At the HSE level, Ba2Ni3 [P-3m1, trigonal] shows a volume of 28 Å³ per atom.
According to r²SCAN, Sr2Au2SSeF2 [P4mm, tetragonal] (remark: doubtful) has a mean electronic relative permittivity of 6.236 and a long-wavelength refractive index (mean over directions) of 2.497.
At the r²SCAN level, modified-fluorite ruthenium dioxide shows a volume of 9 Å³ per atom. In experiments on RuO2 (P42/mnm), the volume is 10.45 Å³/atom (diffraction).
According to PET-OMat-S+D3(BJ) (machine-learned potential), Cu2ZnSiSSe3 [Cm, monoclinic] ((001) biaxial strain, ε∥ = +1.6%, ε⊥ = 0) has a lowest optical phonon at the zone centre (negative if imaginary) of 61.95 cm⁻¹.
At the GGA-PBEsol level, W2IrAg [Pmmm, orthorhombic] (remark: without LO-TO splitting) shows a highest zone-center phonon of 222 cm⁻¹.
At the rSCAN level, InAl2As3 [P3m1] (remark: doubtful: it includes the strain energy of another functional's geometry) shows a formation energy of -0.5 eV per atom.
According to GGA-PBEsol, defect chalcopyrite manganese gallium selenide (-2.4% biaxial strain parallel to (001)) (remark: without LO-TO splitting) has a highest zone-center phonon of 252 cm⁻¹. Experiment gives unstrained MnGa2Se4 (I-4) a highest zone-centre phonon of 255.3 cm⁻¹ (single crystal, 295 K, polarised Raman).
According to r2SCAN+D3(BJ), Ca3AtI5 [R3] has a volume of 41 Å³ per atom.